DFT results

Q: What does rev-vdW-DF2 give for Ga2Ge2Se5 [P-3m1]?
A: The formation energy is -0.34 eV per atom.

Task: estimate the DFT (r2SCAN) result for Mn2Ti [P6_3/mmc].
Answer: volume 12.3 Å³ per atom
In the lab, it shows a volume of 13.27 Å³/atom (diffraction).

Task: estimate the PET-OMat-S (machine-learned potential) result for KAgSeO6 [P312] (at 12 GPa).
Answer: volume 12.8 Å³ per atom

Q: What does DFT (PBEsol) give for a two-dimensional (2D) nanosheet of MoReTe4 (remark: doubtful)?
A: The formation energy is -0.07 eV per atom.

Q: What does DFT (PBE) give for ordered Ge0.5Si0.5O2 [P2_1] (under +1.5% shear between [001] and [010])?
A: The calculated smallest direct gap is 4.000 eV.

Q: What does rev-vdW-DF2 give for BiGeSbSe4 [Cm]?
A: The density is 6.400 g/cm³, the mean distance to the nearest neighbour is 2.787 Å, the lattice constant a is 26.20 Å, the lattice constant b is 4.063 Å, the lattice constant c is 7.040 Å and the β of the conventional cell is 95.06 °.

Task: estimate the SevenNet-l3i5 (machine-learned potential) result for Ag3Pt [Pm-3m] ((001) plane strained biaxially by +0.75%).
Answer: volume 17.3 Å³ per atom

Task: estimate the PET-OMAD-S (machine-learned potential) result for Ba2InO6V [P4/mmm].
Answer: volume 13.5 Å³ per atom

Task: estimate the LDA+U result for sulvanite-type copper tantalum sulfide [P-43m].
Answer: calculated band gap 2.14 eV
As measured, it has a band gap of 2.75 eV (powder, optical measurement).

Q: What does MS2 give for N3NbTa2 [Cm] ((001) plane strained biaxially by -2.4%) (remark: doubtful)?
A: The density of states within about 0.2 eV of the Fermi level is 0.035 states/eV per atom.

Q: What does vdW-DF-C09 give for Cu2ScAlO4 [P-3m1] (remark: doubtful: it includes the strain energy of another functional's geometry)?
A: The formation energy is -2.34 eV per atom.

Task: estimate the DFT (PBEsol) result for CMoNbSi [P3m1].
Answer: calculated band gap 0.00 eV